Simulation summary

We ran r2SCAN on AsSb₃Ta₂ (P1, triclinic) and found that its theoretical E_g is 0.00 eV.
When Si₅Sn (I4̄m2, tetragonal) is calculated with PET-OMAD-S (machine-learned potential), the elastic stiffness constant C44 is 45.90 GPa, the isotropic Poisson ratio (VRH) is 0.287, the Vickers hardness predicted by an empirical model is 5.709 GPa, the speed of sound (longitudinal, polycrystalline) is 6.251 km s⁻¹, the isotropic aggregate V_S is 3.414 km s⁻¹ and the elastic Debye temperature θ_D is 403.9 K.
When MgSc₂Zn (P4/mmm, tetragonal) is calculated with PBEsol, the electrical resistivity at 300 K is 48.9 uOhm cm.
We ran r2SCAN on GaMg₄Zn (P4/mmm, tetragonal) and found that its free-carrier plasma energy averaged over all directions is 8.126 eV, its unscreened plasma energy in the basal plane is 8.213 eV, its c-axis Drude plasma frequency is 7.951 eV, its direction-averaged ρλ is 9.702 10⁻¹⁶ Ω m², its bulk resistivity × MFP, basal plane is 9.520 10⁻¹⁶ Ω m² and its bulk resistivity × MFP, c direction is 10.09 10⁻¹⁶ Ω m².
When BIr₄Mg₂Sc₂ (I4/mmm, tetragonal) is calculated with r2SCAN+SOC, the formation enthalpy is -0.73 eV/atom.
We ran r2SCAN+D3(BJ)-ATM on BiLaO₆Sc₂ (R3, rhombohedral) (on the lattice of LaBiAl2O6) and found that its theoretical E_g^dir is 3.035 eV.
When BaZnGe (P63/mmc) (+1.6% biaxial strain in the (0001) plane) is calculated with r2SCAN (remark: without LO-TO splitting), the highest-frequency Γ mode without LO–TO splitting is 178 cm-1.
When Al₃Ga₂InP₆ (P4̄m2, tetragonal) is calculated with GFN1-xTB (tight binding) (remark: without LO-TO splitting), the highest-frequency Γ mode without LO–TO splitting is 403 cm-1.
We ran MACE-MPA-0 (machine-learned potential) on BaLi₂O₄Ti (I4̄2m, tetragonal) and found that its formation enthalpy is -2.77 eV/atom.
When GaInMgO₄ (R3m, rhombohedral) (-1% biaxial strain in the (0001) plane) is calculated with PBEsol, the total energy per atom referenced to zero strain is 2.322 meV atom⁻¹ and the half-trace of the in-plane stress tensor (compression negative) is -2.855 GPa.
When Al₅CoW (P4/mmm, tetragonal) is calculated with r2SCAN, the formation enthalpy is -0.16 eV/atom.
When Na4Pt2S2TeSe (Cm) is calculated with PBEsol, the frequency of the lowest Γ-point optical mode (negative values denote imaginary frequencies) is 30.52 cm-1.
When InGa2AlSb2As2 (Cm) (-3% uniaxial strain along [001], other dimensions held) is calculated with HSE06, the theoretical E_g is 0.91 eV.
When BaCa₂LaNi (P4/mmm, tetragonal) is calculated with MACE-MPA-0 (machine-learned potential), the frequency of the lowest Γ-point optical mode (negative values denote imaginary frequencies) is 32.74 cm-1.
When unstrained Sb2Te3 (R-3m) is measured, the volume is 31.24 Å³/atom (diffraction). When rhombohedral Sb2Te3 (R-3m) (+1.6% uniaxial strain along [1-100]) is calculated with rVV10, the average volume per atom is 34.3 Å^3/atom.
We ran PBEsol on CoNi₄Pd (Cmmm, orthorhombic) (+1.5% biaxial strain in the (001) plane) and found that its frequency of the lowest Γ-point optical mode (negative values denote imaginary frequencies) is 143.8 cm-1.